[r2SCAN+rVV10] Sr3Sb4 in Fdd2 (remark: doubtful: it includes the strain energy of another functional's geometry): formation energy = -1.01 eV per atom
[mBJ] MgZn2O3 in Imm2, at 5 GPa: electron band mass = 0.39 mₑ
[DFT (LDA)] Mo4N3 in I4/mmm: formation energy = -0.56 eV per atom
[DFT-PBE] LaYTa2O8 in P2: shortest Ta–X distance (X in the first shell) = 1.884 Å, largest Ta–ligand distance in the first coordination shell = 2.235 Å
[MACE-MPA-0 (machine-learned potential)] CoAu2AgSn4 in P2/m: V/N = 21.9 A^3/atom
[DFT-PBE] Ba2ZrPbO6 in P4/mmm: electron band mass = 0.29 mₑ
[rev-vdW-DF2] InB7N8 in Cmm2, at 4 GPa: largest In–ligand distance in the first coordination shell = 1.887 Å, relative change in volume ΔV/V0 = -7.770 %
[DFT-r2SCAN] 10H-zinc sulphide: V/N = 19.6 A^3/atom; vs experiment: volume 19.76 Å³/atom (10-layer polytype, diffraction)
[DFT-r2SCAN] tetragonal perovskite PbVO3, (001) plane strained biaxially by +1.5% (remark: doubtful): orientationally averaged effective hole mass (harmonic average) = 7.482 mₑ
[DFT-PBE] Zn3SiO5 in R3m: formation energy = -1.69 eV per atom
[PBE0@PBE] InGaPAs in Cm, uniaxial strain ε = +1.5% along [010]: calculated lowest direct band-gap energy E_dir = 1.758 eV
[WC] CoPtB in Fmmm: DOS within ~0.2 eV of EF = 0.975 states/eV per atom, spin polarization around the Fermi energy = -52.05 %, maximum spin magnetic moment on a single atom = 1.071 μB
[DFT-PBE] ScMnSi in P-62m, no spin (remark: doubtful): DOS within ~0.4 eV of EF = 1.122 states/eV per atom
[DFT-r2SCAN] ScInN2 in R-3m: formation energy = -1.04 eV per atom
[GFN1-xTB (tight binding)] SiGe in P3m1, +1% strain along [1-100], no Poisson relaxation: strain energy = 0.927 meV per atom, uniaxial stress (tension positive) = 1.281 GPa
[DFT-PBEsol] D019 trititanium aluminide, +1.2% shear deformation between [0001] and [1-100]: lowest zone-centre optic mode frequency (negative when imaginary) = 142.2 1/cm
[DFT-PBEsol] MgCuO2 in P3m1, P3m1-ordered, unlike-pair fraction 25%: total magnetic moment per atom = 0.14 μB per atom
[PBE+D3(BJ)] InTaCl8 in P2, ε_biax = +1.5% in the (010) plane, all other strains zero: average nearest-neighbor distance = 2.346 Å, shortest Ta–X distance (X in the first shell) = 2.264 Å, largest Ta–ligand distance in the first coordination shell = 2.581 Å
[GLLB-SC] zirconium titanate (ZrTiO4) in Cm, uniaxial strain ε = -1.6% along [010] (remark: doubtful): electron band mass = 5.52 mₑ
[SevenNet-l3i5 (machine-learned potential)] Pd3Co3Si2 in Pmmm: V/N = 12.8 A^3/atom
[DFT-r2SCAN] Zn5Se2Te3 in R3m: V/N = 26.2 A^3/atom
[optB88-vdW] Ag2GeS3 in Cc (remark: doubtful: the gap is so narrow that the bands may be inverted): electron band mass = 0.09 mₑ
[DFT-PBE] Sc2BiAlO6 in R3: electron band mass = 0.84 mₑ
[rVV10] SnCdSeTe in R3m, lattice parameters set to SnGeSeTe values: average nearest-neighbor distance = 2.981 Å, mean distance d_avg of the 6 nearest atoms from the Cd site = 3.023 Å